Calculations on hexagonal BaVSe3 ((0001) biaxial strain, ε = +1%) with PET-OMat-S (machine-learned potential) yield a cell volume per atom of 26.0 Å³/atom. In experiments on unstrained BaVSe3 (P63/mmc), the volume is 24.87 Å³/atom (diffraction).
With GFN1-xTB (tight binding), we obtain for Al1 As3 Ga2 (space group Imm2) ((001) biaxial strain, ε = +1%) a cell volume per atom of 23.4 Å³/atom.
With GFN1-xTB (tight binding), we obtain for TaW2MoSe8 (space group P3m1) (-2.4% biaxial strain in the (0001) plane) a cell volume per atom of 18.2 Å³/atom.
Calculations on SnSiO4 (space group C2221) (+1% biaxial strain in the (001) plane) with PET-MAD-S 1.6 (machine-learned potential) yield a cell volume per atom of 16.6 Å³/atom.
With rev-vdW-DF2, we obtain for AsI3 (space group R-3) (at 0.5 GPa) a cell volume per atom of 35.7 Å³/atom. In experiments on AsI3 (R-3) at ambient pressure, the volume is 40.19 Å³/atom (diffraction).
Calculations on ordered Ta1.5Nb1.5RuC2 (space group P-3m1) (uniaxial [1-100] strain of -2%) with DFT (PBE) yield a cell volume per atom of 13.0 Å³/atom.
With DFT-LDA, we obtain for ZnSn2O3 (space group P4/nmm) a cell volume per atom of 16.4 Å³/atom.
Calculations on wurtzite Si0.5Ge0.5 (initialized in the wurtzite phase) with GFN1-xTB (tight binding) yield a cell volume per atom of 23.2 Å³/atom.
With rigid-ion Morse (force field), we obtain for Sn3GeO8 (space group Cmmm) (-1% uniaxial strain along [010]) a cell volume per atom of 11.2 Å³/atom.
Calculations on Au1 Ba2 S4 Sb1 (space group Pmmm) with PET-OMAD-S (machine-learned potential) yield a cell volume per atom of 28.0 Å³/atom.
With PBE+U, we obtain for Li4 Mn1 O6 Ru1 (space group C2) a cell volume per atom of 9.2 Å³/atom.
Calculations on cesium hexafluorostannate (space group P-3m1) with SevenNet-0 (machine-learned potential) yield a cell volume per atom of 20.8 Å³/atom.
With PET-OMat-S (machine-learned potential), we obtain for Nb1 Ti1 (space group R-3m) (pressure: 10 GPa) a cell volume per atom of 16.9 Å³/atom.
With PET-MAD-S 1.6 (machine-learned potential), we obtain for O1 Se1 Tl1 Y1 (space group Pmm2) ((010) biaxial strain, ε = -0.8%) (remark: doubtful: it relaxed to a cell whose proportions differ from the given one's by over 8%) a cell volume per atom of 28.4 Å³/atom.
Calculations on Ge1 S4 Sb2 (space group R-3m) ((0001) biaxial strain, ε = +1%) with r²SCAN+rVV10 yield a cell volume per atom of 22.9 Å³/atom.
With MACE-MPA-0 (machine-learned potential), we obtain for Lu3CuS3Te2 (space group P-62m) (+1.5% biaxial strain in the (10-10) plane) a cell volume per atom of 36.4 Å³/atom.
Calculations on La3 O7 Ta1 (space group Cmmm) ((001) biaxial strain, ε = -1%) with DFT (PBE) yield a cell volume per atom of 15.4 Å³/atom.
With GFN1-xTB (tight binding), we obtain for Pt1 S8 W3 (space group P-6m2) a cell volume per atom of 16.9 Å³/atom.
With MACE-MPA-0 (machine-learned potential), we obtain for Ti2YScO6 (space group P3m1) a cell volume per atom of 11.1 Å³/atom.
With PET-OMAD-S (machine-learned potential), we obtain for In6 Se7 (space group P2_1/m) a cell volume per atom of 25.3 Å³/atom. Experimentally, In6 Se7 (P21) has a volume of 25.55 Å³/atom (diffraction).
Calculations on GaAl6As6Sb (space group R3m) with MACE-MPA-0 (machine-learned potential) yield a cell volume per atom of 24.2 Å³/atom.
With DFT (PBEsol), we obtain for B4NAs3 (space group Pmm2) a cell volume per atom of 11.5 Å³/atom.
With DFT (PBEsol), we obtain for CdB4Si (space group Pmmm) a cell volume per atom of 10.0 Å³/atom.
With r2SCAN meta-GGA, we obtain for Re3B (space group Cmcm) (at 9 GPa) a cell volume per atom of 12.0 Å³/atom. In the lab, Re3B (Cmcm) at ambient pressure shows a volume of 12.21 Å³/atom (diffraction).
With DFT (PBE), we obtain for Cr1 Fe1 Nb1 (space group Cm) a cell volume per atom of 13.5 Å³/atom.
Calculations on Al1 In2 O6 Sc1 (space group P-6m2) with r2SCAN meta-GGA yield a cell volume per atom of 11.9 Å³/atom.
Calculations on N5 Sc4 V1 (space group R-3m) with DFT (PBEsol) yield a cell volume per atom of 10.5 Å³/atom.
Calculations on Fe5Co4Pt (space group P4/mmm) with SevenNet-l3i5 (machine-learned potential) yield a cell volume per atom of 11.2 Å³/atom.
Calculations on Fe6 Ni1 Pt1 (space group P-6m2) with DFT (PBEsol) yield a cell volume per atom of 10.8 Å³/atom.
Calculations on Al2 Ga1 P3 (space group Cmc2_1) (Cmc21 ordered phase, 56% dissimilar pairs) with DFT (PBE) yield a cell volume per atom of 20.9 Å³/atom.
With PET-MAD-S 1.6 (machine-learned potential), we obtain for niobium nitride (space group P6_3mc) a cell volume per atom of 13.1 Å³/atom. In the lab, NbN (Fm-3m) shows a volume of 10.50 Å³/atom (diffraction).
With DFT (PBEsol), we obtain for ordered In0.8Al0.2P0.6Sb0.4 (space group Cm) a cell volume per atom of 27.5 Å³/atom.